DFT results

InScS2 in R-3m / MACE-MPA-0 (machine-learned potential) / enthalpy of formation: -1.31 eV atom⁻¹
NbRuZn in P63/mmc / PBEsol / volumetric mass density: 9.755 g cm⁻³ / average nearest-neighbour interatomic distance: 2.572 angstrom / cell length a: 4.358 angstrom / lattice parameter c: 5.367 angstrom / average Zn-site bond length (11 nearest neighbors): 2.730 angstrom
Zn2AgCuRb2Se4 in C2/m, -2.4% strain along [100], no Poisson relaxation / HSE06 / theoretical direct band gap: 2.840 eV
hcp Au in P63/mmc, hcp (A3) input geometry / r²SCAN (remark: doubtful: two programs disagree under PBEsol) / phonon-limited basal-plane resistivity at 300 K: 3.138 μΩ cm / total EPC strength λ: 0.243 [observed: Au (Fm-3m): electron–phonon coupling constant = 0.13 (femtosecond pump-probe reflectivity); Au (fcc, Fm-3m): resistivity = 2.19 μΩ cm (273 K)]
SbAlF6 in R-3, in the IrAlF6 lattice / r²SCAN / lowest optical phonon frequency at Γ (imaginary shown as negative): 103.2 cm^-1
Al2GaN3 in I-4m2 / HSE06+BSE / refractive index n at 589 nm with electron-hole interaction: 2.330 [observed: Al2GaN3 (alloy, P63mc): refractive index = 2.211 (film, along c, prism coupling at 632.8 nm)]
NbTiGe in Pmmn, in the TiMoGe lattice / PBEsol / average nearest-neighbour interatomic distance: 2.554 angstrom / average Nb-site bond length (10 nearest neighbors): 2.711 angstrom
FeMn2Ru6Nb3 in Immm / HSE06 / mean atomic volume: 14.7 Å^3/atom
NbNi2 in P6/mmm, at 12 GPa / PBEsol (remark: doubtful) / lowest optical phonon frequency at Γ (imaginary shown as negative): -31.51 cm^-1
B2CO in I-42d / PBEsol / theoretical band gap Eg: 2.82 eV
ScRbGeCl6 in P312 / GAM / theoretical band gap Eg: 3.21 eV
RuSrSi3 in I4mm, in the SrRuGe3 lattice / PBEsol / theoretical band gap Eg: 0.00 eV
ordered Hg0.5Zn0.5Se in P3m1 / Stillinger-Weber (force field) / lowest optical phonon frequency at Γ (imaginary shown as negative): 34.89 cm^-1
NbAsP in P4/nmm, in the HfAsP lattice / PBEsol / c-axis resistivity–mean free path product: 24.29 10⁻¹⁶ Ω m²
ordered Si0.5Sn0.5 in I212121 / r²SCAN / theoretical direct band gap: 0.494 eV
ordered AgHgPSe1.5S2.5 in P1 / rMS-RPBEl (remark: doubtful: it includes the strain energy of another functional's geometry) / ΔE_mix vs. Pc AgHgPS4 and Pc AgHgPSe4: -0.640 meV atom⁻¹
Sc2InYTe2 in P4mm, +1.6% (001) biaxial strain, out-of-plane dimension fixed / r²SCAN / theoretical band gap Eg: 0.00 eV
GeSiCSn in Cc, P = 10 GPa / HSE06 (remark: without LO-TO splitting) / maximum zone-center phonon frequency (no LO-TO splitting): 838 cm^-1
PbCdNa2 in F-43m / r2SCAN+rVV10 / enthalpy of formation: -0.22 eV atom⁻¹
Mg2YSnN in P4/mmm / PET-OMat-S (machine-learned potential) / elastic modulus C44: 60.32 GPa / Poisson's ratio from the Hill-averaged bulk and shear moduli: 0.209 / vL (polycrystal): 5.776 km/s / polycrystalline transverse sound velocity: 3.505 km/s / Debye temperature from elastic constants: 433.8 K
epsilon-Cu3Sn in Pmmn, -1.2% biaxial strain in the (010) plane / PBEsol (remark: without LO-TO splitting) / maximum zone-center phonon frequency (no LO-TO splitting): 234 cm^-1
HfSc2SrO6 in R3 / HISS (remark: doubtful) / hole effective mass (harmonic mean over directions): 2.272 m_e
Ta2Nb3VC6 in P3m1 / PBEsol / enthalpy of formation: -0.61 eV atom⁻¹
AlBN2 in P-4m2, +0.75% biaxial strain in the (110) plane / HSE06+BSE / refractive index n at 589 nm with electron-hole interaction: 2.259